First-principles data

Compound	Symmetry	Case	Method	Remark	Result	lab value
CdSnBi₂	I-42d	neutral Cd-site vacancy (V_Cd), 32-atom host supercell	DFT-LDA	doubtful	DOS within ~0.4 eV of E_F 0.370 states/eV per atom	-
Fe₃Ni	I4/mmm	-	r2SCAN meta-GGA	-	unit-cell edge length a 3.460 angstrom; c lattice constant 7.802 angstrom	-
Sb₂Ga₂O₄SeS	I4mm	-	vdW-DF2	-	calculated band gap 0.69 eV	-
W₄Ni₉	R-3m	(10-11) slab, slab thickness = 11.8 Å	GAM	doubtful: it includes the strain energy of another functional's geometry	surface energy per unit area 2.86 J/m^2	-
LaNiGe₂	Pnma	(001) slab, slab thickness = 15.7 Å	HSE06 hybrid DFT	-	work function φ 3.83 eV	-
Ni₅S₈	C2/m	-	HSE12s	-	DOS within ~0.4 eV of E_F 0.224 states/eV per atom	-
As₂S₃	C2/m	-	PET-OMat-S+D3(BJ) (machine-learned potential)	-	V/N 20.8 A^3/atom	As2S3 (P21/c): volume = 23.38 Å³/atom (diffraction)
SnS2	R-3m	Ta substituting for Sn (site 2 of 2), 1 in 12	optB88-vdW	doubtful: it includes the strain energy of another functional's geometry	substitution energy E_sub -1.91 eV	-